Task: estimate the PBEsol result for a substitutional oxygen impurity at the nitrogen site (site 2 of 2) in triclinic B3C6PN2 (P1, #1) (sublattice concentration 1/8).
Answer: a-axis length 3.743 angstrom, unit cell dimension b 4.591 angstrom, c-axis length 5.379 angstrom, avg. dopant–NN distance (4 neighbors) 1.744 angstrom and ΔV_atom/V_atom 0.983 %

Task: estimate the PBEsol result for tetragonal In2CdSe4 (P-42m, #111).
Answer: a-axis length 5.774 angstrom and c-axis length 5.907 angstrom
As measured, In2CdSe4 (P-42m) has a = 5.82 Å (x-ray powder diffraction).

Q: What does PBEsol give for O substituting for H (site 3 of 3) in Ba2CuH6 (Cmce) (4.17% O)?
A: The a-axis length is 14.38 angstrom, the unit cell dimension b is 5.758 angstrom, the c-axis length is 5.758 angstrom, the average distance from the impurity site to its closest neighbour is 1.936 angstrom and the ΔV_atom/V_atom is 0.911 %.

Q: What does PBEsol give for monoclinic SnIn2Ag9 (P2/m, #10)?
A: The a-axis length is 5.925 angstrom, the unit cell dimension b is 4.073 angstrom and the c-axis length is 9.357 angstrom.

Task: estimate the r2SCAN result for 4H-SiC.
Answer: a-axis length 3.077 angstrom and c-axis length 10.07 angstrom
Experimentally, it has a = 3.08 Å (4H, may contain about 1 at% Al, X-ray diffraction).

Task: estimate the r2SCAN result for a substitutional silicon impurity at the boron site in tetragonal BPS4 (I-4, #82) (sublattice concentration 1/5).
Answer: a-axis length 5.363 angstrom, c-axis length 8.175 angstrom, avg. dopant–NN distance (4 neighbors) 2.125 angstrom and ΔV_atom/V_atom 2.794 %

Task: estimate the PBEsol result for NiCuAl2 (P4/mmm).
Answer: a-axis length 2.885 angstrom, c-axis length 5.887 angstrom, ρ 5.973 g/cc, average distance from each atom to its closest neighbor 2.497 angstrom and minimum interatomic distance 2.477 angstrom

Q: What does r2SCAN give for Nb2CAs MAX phase (P63/mmc)?
A: The a-axis length is 3.342 angstrom and the c-axis length is 11.89 angstrom.
Measurements on it find a = 3.324 Å (powder, X-ray diffraction).

Task: estimate the r2SCAN result for trigonal InGa5N6 (P3m1, #156).
Answer: a-axis length 3.238 angstrom and c-axis length 15.91 angstrom

Task: estimate the r2SCAN result for orthorhombic RuB2 (Pmmn, #59).
Answer: a-axis length 2.870 angstrom, unit cell dimension b 4.646 angstrom, c-axis length 4.040 angstrom, ρ 7.563 g/cc, average distance from each atom to its closest neighbor 1.932 angstrom and minimum interatomic distance 1.820 angstrom
In the lab, it shows a = 2.865, b = 4.645, c = 4.045 Å (diffraction, on the paper's own axes) and a density of 7.567 g/cm³ (X-ray).

Q: What does PBEsol give for a substitutional titanium impurity at the tantalum site in tetragonal RuWTa2 (P4/mmm, #123) (sublattice concentration 1/16)?
A: The a-axis length is 3.168 angstrom, the c-axis length is 6.353 angstrom, the avg. dopant–NN distance (8 neighbors) is 2.738 angstrom and the ΔV_atom/V_atom is -0.406 %.

Task: estimate the rev-vdW-DF2 result for GaAlO3 (R3m).
Answer: a-axis length 3.029 angstrom, c-axis length 19.52 angstrom, ρ 4.649 g/cc, average distance from each atom to its closest neighbor 1.861 angstrom and mean interlayer spacing ⟨d⟩ 6.505 angstrom